First-principles data

Compound	Space group	Case	Functional	Remark	Result	experimental value
CsCuS6	P-1	-	r²SCAN+rVV10	-	energy required to separate the solid into free neutral atoms 3.34 eV atom⁻¹	-
modified-fluorite RuO2	-	-	vdW-DF2	-	formation energy per atom -1.3 eV atom⁻¹	RuO2 (tetragonal, P42/mnm): formation enthalpy = -305 kJ/mol (298 K)
vysotskite (PdS)	P42/m	-	HSE06+D3	-	cell length a 6.363 Å; length of lattice vector c 6.542 Å	a = 6.43, c = 6.63 Å (tetragonal)
GdPt	Pnma	-	DFT-LDA	-	formation energy per atom -1.2 eV atom⁻¹	formation enthalpy = -218.6 kJ/mol (powder, direct synthesis calorimetry)
Pb3Bi(PO4)3	Cc	-	revPBE+D3	it relaxed far from the starting structure	cell length a 10.427 Å; lattice parameter b 14.706 Å; length of lattice vector c 9.023 Å; lattice parameter β 125.10 °	-
B1 CrN	-	-	HSE06 hybrid DFT	without LO-TO splitting	ω_max(Γ) 416 1/cm	CrN (Fm-3m): highest zone-centre phonon = 403 cm⁻¹ (film, 300 K, far-infrared ellipsometry)
marcasite CrSb2	-	-	r²SCAN+D3	D3 may have made this false	site-resolved spin magnetic moment of Cr 3.01 μ_B	ordered moment = 1.94 μB (for Cr, by neutron diffraction)
zinc-blende AlSb	-	at the r2SCAN+rVV10 geometry	QSGW	-	calculated smallest direct band-gap energy Eg,dir 2.74 eV	smallest direct gap = 2.39 eV (extrapolated to 0 K)
apatite Ca5(PO4)3F	-	-	PBE0	-	calculated smallest direct band-gap energy Eg,dir 8.23 eV	-
sodalite-type Ca4Al6WO16	I-43m	-	r²SCAN+D3	D3 may have made this false	formation energy per atom -3.2 eV atom⁻¹	-
monoclinic double perovskite Sr2InNbO6	-	-	DFT-LDA	-	cell volume per atom 13 Å³/atom	volume = 13.35 Å³/atom (diffraction)
K3SmGa3B12S12I	P6322	-	rVV10	-	cell length a 12.872 Å; length of lattice vector c 9.387 Å	a = 12.921, c = 9.318 Å (293 K, diffraction)
EuCdGeSe4	Ama2	-	AM05	in its own antiferromagnetic order	net spin moment 0.0 μB per atom	-
wurtzite AlN	-	-	PBE+D3	-	K0 201 GPa	bulk modulus = 210 GPa (wurtzite, 300 K)
claudetite (As2O3)	P21/c	-	PBE+D3	-	cell volume per atom 16 Å³/atom	volume = 16.34 Å³/atom (298 K, diffraction)
V2C	Pbcn	-	r²SCAN+rVV10	-	longitudinal sound speed cl 8.59 km s⁻¹; shear-wave speed 4.65 km s⁻¹; Debye characteristic temperature 700 K	VC0.5 (alloy, orthorhombic, Pbcn): Debye temperature = 490 K (calorimetric)